Calculated properties

[hybrid DFT (HSE06)] Ni3RuV2 (space group #123): B0 = 245 GPa
[SevenNet-l3i5 (machine-learned potential)] Mg2PSb3 (space group #36): E_form = -0.04 eV/atom
[PET-OMat-S (machine-learned potential)] Al7NiCu2Ru4 (space group #12): cell volume per atom = 13.2 Å^3/atom
[PET-OMat-S (machine-learned potential)] TaVPt2 (space group P4/mmm): B0 = 228 GPa
[MEAM (force field)] CuPt7 (space group #225), -2% uniaxial strain along [111]: cell volume per atom = 14.7 Å^3/atom; vs expt.: unstrained CuPt7 (Fm-3m): volume = 14.77 Å³/atom (diffraction)
[vdW-DF-cx] Ga4MgCa (space group #191), on the lattice of SrMgGa4: calculated energy band gap = 0.00 eV
[hybrid DFT (HSE06)] Bi2LuLi3 (space group #164): calculated energy band gap = 0.00 eV
[DFT-PBEsol] copper thiochromite (space group #10): near-Fermi-level density of states (DOS, window half-width ≈ 0.2 eV) = 0.515 states/eV per atom, maximum local spin moment = 2.606 μ_B, relative energy E_rel (reference: I41/amd structure) = 100.2 meV per atom
[SOGGA11] RhCo2PdO6 (space group #146), R3 order with 50% unlike pairs: maximum local spin moment = 0.517 μ_B
[SevenNet-l3i5 (machine-learned potential)] Ag6Au2Mn (space group #2), +2% uniaxial strain along [100]: cell volume per atom = 17.8 Å^3/atom
[DFT (r2SCAN)] Ge2Si2C (space group #44), -1.2% biaxial strain in the (100) plane: cell volume per atom = 16.7 Å^3/atom
[DFT-PBEsol] Pt3BaSi (space group #129): E_form = -0.75 eV/atom
[DFT (r2SCAN)] Ni5Co (space group #123): cell volume per atom = 10.5 Å^3/atom
[rSCAN] Ba2AsBr (space group #166): cell volume per atom = 38.9 Å^3/atom
[GFN1-xTB (tight binding)] SnSi5N8 (space group #82): cell volume per atom = 10.9 Å^3/atom
[DFT-PBEsol] MnMoCo6Ga4 (space group I4/mmm): cell volume per atom = 11.8 Å^3/atom
[PET-OMAD-S (machine-learned potential)] AlIn2PSb2 (space group #22): cell volume per atom = 23.2 Å^3/atom
[TM] MoZrSi (space group #139): E_form = -0.75 eV/atom
[DFT-PBEsol] Mo4Ta3Nb2 (space group #164), on the lattice of Nb2W3Mo4: near-Fermi-level density of states (DOS, window half-width ≈ 0.2 eV) = 0.628 states/eV per atom
[r2SCAN+D3(BJ)] GaInS3 (space group #36): cell volume per atom = 22.2 Å^3/atom
[DFT (r2SCAN)] MnPt2Fe (space group #47) (remark: not the ground state): E_form = -0.48 eV/atom
[SG4] dimolybdenum phosphide (space group #140): near-Fermi-level density of states (DOS, window half-width ≈ 0.2 eV) = 0.737 states/eV per atom
[DFT (r2SCAN)] Ni12Pt3Mn (space group #123): near-Fermi-level density of states (DOS, window half-width ≈ 0.4 eV) = 0.986 states/eV per atom, spin polarization near EF = -65.84 %, maximum local spin moment = 3.699 μ_B
[DFT-PBEsol] Fe3Co5 (space group #47): E_form = 0.01 eV/atom
[hybrid DFT (HSE06)] SnMgSTe (space group #38): calculated energy band gap = 0.00 eV
[MACE-MPA-0 (machine-learned potential)] Ge2Sb2Se5 (space group #156) (remark: doubtful: it includes the strain energy of another functional's geometry): E_form = -0.20 eV/atom
[PET-OMat-S (machine-learned potential)] Ti2ZrCr2CP4 (space group #44): cell volume per atom = 14.5 Å^3/atom
[RPA@r2SCAN] TeAsBr (space group #156): relative energy E_rel (reference: C2/m structure) = -9.65 meV per atom
[PET-MAD-S 1.6+D3(BJ) (machine-learned potential)] scandium oxyiodide (space group #12), -3% biaxial strain in the (100) plane: E_strain = 21.20 meV per atom, mean in-plane stress σ∥ (positive = tensile) = -5.406 GPa
[HSE06+BSE] tetragonal CHN, at 1 GPa: binding energy E_bind of the lowest momentum-direct exciton = 4.112 eV, optical gap (lowest bright exciton) = 5.326 eV, refractive index at 589 nm including excitonic effects = 1.662
[DFT-PBEsol] SrMnIrAs2 (space group F222): cell volume per atom = 19.2 Å^3/atom
[DFT (LDA)] Al5GaP4As2 (space group #8), -2% biaxial strain in the (001) plane: calculated energy band gap = 1.32 eV